Al$_{2}$GaInSb$_{2}$As$_{2}$ (space group No. 8), +2.4% uniaxial strain along [010] by GGA-PBEsol → energy relative to the unstrained structure 3.653 meV atom⁻¹, uniaxial stress σ (positive in tension) 1.783 GPa
Zn$_{3}$PbS$_{3}$Te (space group No. 156) by r²SCAN → volume per atom 25.1 A^3/atom
GaAl$_{4}$Pt (space group No. 123) by PET-OMat-S (machine-learned potential) → C44 56.38 GPa, isotropic Poisson ratio (VRH) 0.288, aggregate compressional wave velocity V$_{P}$ 5.037 km/s, isotropic aggregate V$_{S}$ 2.746 km/s, Debye temperature (elastic) 348.1 K
PbAu$_{3}$Sr$_{2}$ (space group No. 166) by HSE → heat of formation -0.51 eV per atom
Cd2HgZnTeSe2S (space group Pm) by DD-r2SCANH → calculated bandgap 1.13 eV
TaHf$_{2}$N (space group No. 65) by r²SCAN (remark: doubtful) → mean Fermi speed 4.495 10⁵ m/s
La2AlSi (space group Amm2) by GGA-PBEsol (remark: without LO-TO splitting) → highest Γ-point phonon frequency 342 1/cm
SrPb2SnO (space group P4/mmm) by MACE-MPA-0 (machine-learned potential) → heat of formation -0.85 eV per atom
LiNO2 (space group Imm2, #44) by GGA-PBEsol → volume per atom 10.1 A^3/atom
Y3Fe2Cd (space group P4/mmm) by HSE → net magnetization 0.93 Bohr magnetons per atom
Mg6PtIn2 (space group P-62m) by SCAN (remark: doubtful) → DOS within ~0.2 eV of E$_{F}$ 0.314 states/eV per atom
SrCa2MgO4 (space group Cmmm) by MACE-MPA-0 (machine-learned potential) → G$_{H}$ 64.06 GPa, Young's modulus (Voigt–Reuss–Hill average) 158.8 GPa, highest phonon frequency at q = 0 for the cell used in the calculation 465.9 1/cm, isotropic Poisson ratio (VRH) 0.239, aggregate compressional wave velocity V$_{P}$ 6.973 km/s, isotropic aggregate V$_{S}$ 4.083 km/s
Cu$_{2}$AgPd$_{3}$ (space group No. 164), +3.6% shear strain between [11-20] and [0001] by EAM (force field) (remark: without LO-TO splitting) → highest Γ-point phonon frequency 236 1/cm
CdI2-type HfSe$_{2}$, -3.6% biaxial strain in the (0001) plane by r2SCAN+D3(BJ) → a 3.616 Å, unit cell dimension c 6.298 Å, D$_{calc}$ 7.832 g/cc, mean NN distance 2.638 Å, minimum first-shell coordination distance d$_{min}$ of Se 2.638 Å, maximum distance from Se to its first-shell neighbors 2.638 Å [experimental value: unstrained HfSe2 (P-3m1): density 7.46 g/cm³; unstrained HfSe2 (octahedral coordination, P-3m1): a = 3.748, c = 6.159 Å]
chalcopyrite InLiTe$_{2}$ (space group No. 122), +1.6% biaxial strain in the (110) plane by r2SCAN+D3(BJ) → static relative permittivity 9.1 [experimental value: unstrained InLiTe2 (tetragonal, I-42d): static permittivity 7.9]
δ′-Ti$_{2}$N, -1% biaxial strain in the (100) plane by GGA-PBEsol → volume per atom 12.1 A^3/atom [experimental value: unstrained Ti2N (I41/amd): volume 12.58 Å³/atom (diffraction)]
AlZnRh$_{2}$ (space group No. 225) by r²SCAN (remark: without LO-TO splitting) → highest Γ-point phonon frequency 304 1/cm
Fe3Si (space group Fm-3m), -3.6% uniaxial strain along [110] by r²SCAN (remark: without LO-TO splitting) → highest Γ-point phonon frequency 375 1/cm
Ru$_{4}$V$_{3}$Zr (space group No. 123) by MACE-MPA-0 (machine-learned potential) → G$_{H}$ 48.26 GPa, Young's modulus (Voigt–Reuss–Hill average) 132.0 GPa, C11 290.5 GPa, C12 156.5 GPa, C13 148.7 GPa, C33 150.5 GPa
NiCo$_{3}$ (space group No. 221), at 1.5 GPa by GGA-PBEsol → DOS within ~0.2 eV of E$_{F}$ 1.082 states/eV per atom, mean Fermi speed 2.915 10⁵ m/s, spin polarization near the Fermi level -72.06 %, maximum spin magnetic moment on a single atom 1.644 Bohr magnetons
Zn$_{2}$RuSc$_{2}$ (space group No. 139) by GGA-PBEsol (remark: without LO-TO splitting) → highest Γ-point phonon frequency 307 1/cm
AlGa$_{2}$N$_{2}$As (space group No. 44) by GGA-PBEsol → bulk modulus K 129 GPa
MnAl (space group Pm-3m) by HISS → net magnetization 1.89 Bohr magnetons per atom
FeCoSi2 (space group P4/mmm) by HSE → calculated bandgap 0.00 eV
SnGe$_{5}$C$_{2}$ (space group No. 160), +0.75% biaxial strain in the (0001) plane by TPSS → DOS within ~0.2 eV of E$_{F}$ 0.089 states/eV per atom
HfAuCu4 (space group F-43m), +1% biaxial strain in the (001) plane by r2SCAN+SOC → volume per atom 13.7 A^3/atom
MgOBr (space group C2/m) by MACE-MPA-0+D3(BJ) (machine-learned potential) (remark: without LO-TO splitting) → highest Γ-point phonon frequency 836 1/cm
MgCdSSe (space group No. 156) by r2SCAN+rVV10 → volume per atom 25.5 A^3/atom
B$_{3}$N$_{2}$P (space group No. 119) by rSCAN → calculated minimum direct energy gap 1.989 eV
NiCu$_{2}$SiO$_{4}$ (space group No. 10), -0.8% uniaxial strain along [001] by HSE → lowest optical phonon frequency at Γ (imaginary shown as negative) 107.6 1/cm
Al$_{2}$SiS (space group No. 122) by WC (remark: doubtful: it includes the strain energy of another functional's geometry) → heat of formation -0.36 eV per atom
SnCa$_{3}$F$_{2}$ (space group No. 63), -0.8% biaxial strain in the (001) plane by r²SCAN (remark: doubtful) → average ε$_{∞}$ 9.123, direction-averaged n(0) 3.020